Simulation summary

| Crystal | Space group | System | Method | Remark | Result | experimental value |
|---|---|---|---|---|---|---|
| wurtzite CdSe | P63mc | (11-20) surface, 10.8 Å film | PBE+D4 | - | electron affinity (EA) 4.37 eV | CdSe (P63mc): electron affinity 4.95 eV (approximate value) |
| Si$_2$CGe | Pmn2$_1$ | (100) facet, d$_{slab}$ = 10.0 Å | r2SCAN | - | theoretical bandgap energy 0.51 eV | - |
| In$_3$PAsSb | Imm2 | (100) facet, d$_{slab}$ = 4.4 Å | r2SCAN | - | ionization potential 4.95 eV | - |
| InAlGa2O6 | #146 | - | SevenNet-l3i5 (machine-learned potential) | - | Hill shear modulus 81.29 GPa; Young's modulus (Voigt–Reuss–Hill average) 213.0 GPa; C$_{11}$ 332.6 GPa; C$_{12}$ 153.7 GPa; C$_{13}$ 107.3 GPa; C$_{33}$ 294.1 GPa | - |
| bismuth selenochloride | Pnma | (001) facet, d$_{slab}$ = 7.8 Å | HSE06@PBE | - | theoretical direct gap E$_g$,dir 2.552 eV | - |
| tetragonal Ba122 | I4/mmm | (101) facet, d$_{slab}$ = 7.6 Å | PW91 | doubtful | WF 3.21 eV | BaFe2As2 (122-type iron arsenide, I4/mmm): work function 1.8 eV ((001) face, photoemission spectroscopy) |
| ordered Hg$_{0.75}$Zn$_{0.25}$Te | P$\bar{4}$m2 | Cu$_{Hg}$ (site 2 of 2), 16.7% Cu-doped | LDA | - | lattice parameter along the a axis 4.360 Å; lattice parameter c 12.62 Å; average bond length at the dopant site (4 nearest neighbors) 2.501 Å; lattice volume change on a per-atom basis -4.843 % | - |
| Zr$_2$W$_3$Ti$_3$Si$_8$ | Pmm2 | - | PBE | - | heat of formation -0.32 eV/atom | - |
| GaAlAsSb | P3m1 | - | LDA | without LO-TO splitting | highest optical phonon frequency at Γ 331 cm^-1 | - |
| tetragonal silver(II) oxide | - | (001) facet, d$_{slab}$ = 11.5 Å | LAK | - | electron affinity (EA) 5.64 eV | - |
| InGa3Se3S | P3m1 | Cd substituting for Ga (site 1 of 3), 8.33% Cd | r²SCANh+D4 | - | theoretical widest DOS gap near the Fermi level E$_F$ 0.699 eV; theoretical E$_{LUMO}$ − E$_{HOMO}$ 0.000 eV | - |
| Si$_4$C$_3$Ge | Cm | (010) facet, d$_{slab}$ = 8.1 Å | PBEsol | - | electron affinity (EA) 4.38 eV | - |
| Na4SeSO8 | F222 | fluorine-on-oxygen substitution (4-fold site), 1 in every 16 substituted | LDA | - | theoretical widest DOS gap near the Fermi level E$_F$ 3.021 eV; theoretical E$_{LUMO}$ − E$_{HOMO}$ 0.465 eV | - |
| indium monosulfide | R3m | isolated sheet, 4-layer-thick film | PBE+D3(BJ) | doubtful | ionization potential 5.86 eV | - |
| wurtzite boron nitride | - | (11$\bar{2}$0) facet, d$_{slab}$ = 5.1 Å | HSE06@PBE | - | electron affinity (EA) 2.04 eV | BN (cubic, F-43m): electron affinity -0.3 eV |
| ordered SnS$_{1.5}$Se$_{0.5}$ | Imm2 | - | r2SCAN | - | lattice parameter along the a axis 7.431 Å; cell length b 7.529 Å; lattice parameter c 10.54 Å | - |